According to r2SCAN meta-GGA, Ni2LaBaC4 (Amm2, orthorhombic) has a volume of 15 Å³ per atom. According to r2SCAN meta-GGA, Pb2Pt2Ac (P21/m, monoclinic) has a volume of 25 Å³ per atom. At the r2SCAN+rVV10 level, SnSm6Tl7Se14 (R-3, rhombohedral) shows a volume of 30 Å³ per atom. According to r2SCAN+rVV10, scheelite-type hafnium orthosilicate (I41/a, tetragonal) has a volume of 10 Å³ per atom. As measured, HfSiO4 (I41/amd) has a volume of 10.73 Å³/atom (diffraction). At the optB86b-vdW level, HgGa2SeS3 (P2) shows a volume of 23 Å³ per atom. At the r2SCAN meta-GGA level, ScCoGa5 (P4/mmm) shows a volume of 16 Å³ per atom. At the r2SCAN meta-GGA level, Ga2PtRh (Fm-3m, cubic) shows a volume of 14 Å³ per atom. According to r2SCAN meta-GGA, SmPt2B2C (P4/mmm) has a volume of 13 Å³ per atom. According to r2SCAN meta-GGA, U2N2Te (P-3m1, trigonal) has a volume of 20 Å³ per atom. As measured, U2N2Te (I4/mmm) has a volume of 19.73 Å³/atom (diffraction). At the r2SCAN+rVV10 level, AgKBr2 (P2/m, monoclinic) shows a volume of 32 Å³ per atom. At the DFT (PBE) level, BaReOsP2 (P4/nmm) shows a volume of 20 Å³ per atom. According to r2SCAN+U, Mn16Ba16O41 (C2/m, monoclinic) has a volume of 14 Å³ per atom.